First-principles data

ZrTiSi2 (Pmn21), +1.5% uniaxial strain along [100] by PBE -> unit-cell parameter a 3.783 Å, b lattice parameter 6.727 Å, unit-cell parameter c 5.173 Å, calculated density 4.926 g cm⁻³, ⟨dNN⟩ 2.557 Å, shortest Ti–X distance (X in the first shell) 2.602 Å
CaCuP (P63/mmc) by r²SCAN (remark: without LO-TO splitting) -> ω_max(Γ) 301 cm⁻¹
La8Ni2Cr2O17 (C2) by PBE+U -> unit-cell parameter a 11.29 Å, b lattice parameter 11.20 Å, unit-cell parameter c 6.827 Å, conventional unit-cell parameter β 113.9 degrees
rubidium selenide (#225), fixed Rb2S cell by PBEsol -> ε(0) 5
Fe3Ge2Mo3 (#47) by rSCAN -> calculated energy band gap 0.0 eV
CuNiPdSn (#25) by PET-OMat-S (machine-learned potential) -> bulk modulus B0 140 GPa
CSiSnV (#160) by rev-vdW-DF2 -> density of states within about 0.2 eV of the Fermi energy 0.770 states/eV per atom, electron spin polarization in an energy window around EF 17.57 %, maximum spin magnetic moment on a single atom 1.470 μ_B
Mo3S8V (#44), +1.5% strain applied along the [001] axis by GFN1-xTB (tight binding) (remark: doubtful: it relaxed to a cell whose proportions differ from the given one's by over 8%) -> density of states within about 0.4 eV of the Fermi energy 0.469 states/eV per atom, energy relative to the unstrained structure 1.427 meV per atom, axial stress under uniaxial loading (tensile positive) 1.707 GPa
O4Sn3Zn (#107), +1% strain applied along the [001] axis by PBE+U+D3(BJ)-ATM -> effective mass of electrons 0.36 m_e
Co2RhRu (#166) by RPBE (remark: doubtful: it includes the strain energy of another functional's geometry) -> E_f 0.2 eV atom⁻¹
AlIn2Sb3 (#156) by GW (G0W0@PBE) -> calculated energy band gap 0.7 eV
AlAs2Cl2Nb (#10), at 8 GPa by r²SCAN+rVV10 (remark: doubtful: the k-mesh, or the interpolation on it, may be too coarse) -> density of states within about 0.2 eV of the Fermi energy 0.430 states/eV per atom
Hf3RuN2 (Cc) by PET-OMat-S (machine-learned potential) -> bulk modulus B0 189 GPa
InPbSe2 (#123), fixed InPbS2 cell by r²SCAN -> calculated energy band gap 0.0 eV
lutetium tantalate (#115), at 5 GPa by PET-OMAD-S (machine-learned potential) -> volume per atom 11 Å3/atom; vs lab value: LuTaO4 (P2/c) at ambient pressure: volume = 11.92 Å³/atom (diffraction)
Ni2AuSn (Pm-3m) by LDA (remark: doubtful: it includes the strain energy of another functional's geometry) -> energy relative to the ordered Fm-3m structure 68.56 meV per atom
GeSiTa (#153) by r²SCAN -> density of states within about 0.2 eV of the Fermi energy 0.326 states/eV per atom
MoSeTe (#187), (0001) plane strained biaxially by -1% by rev-vdW-DF2 -> volume per atom 22 Å3/atom
cubic potassium calcium fluoride by HSE06@PBE -> calculated smallest direct gap 8.446 eV; vs lab value: KCaF3 (Pnma): band gap = 10.86 eV
CoNi4Si10 (#166) by r²SCAN+rVV10 -> density of states within about 0.4 eV of the Fermi energy 0.193 states/eV per atom
hcp samarium (#194) by PBEsol -> calculated energy band gap 0.0 eV; vs lab value: Sm (α, R-3m): band gap = 0 eV (a metal, no gap)
HfO8Ti2Zr (#6) by MACE-MPA-0 (machine-learned potential) -> E_f -3.4 eV atom⁻¹
Ga2La (#74) by optB88-vdW -> density of states within about 0.2 eV of the Fermi energy 0.658 states/eV per atom
Y3ScIn2N6 (Pmmm), +2% biaxial strain in the (001) plane by r²SCAN -> unit-cell parameter a 3.447 Å, b lattice parameter 4.852 Å, unit-cell parameter c 10.02 Å, calculated density 6.196 g cm⁻³, ⟨dNN⟩ 2.388 Å, shortest N–X distance (X in the first shell) 2.332 Å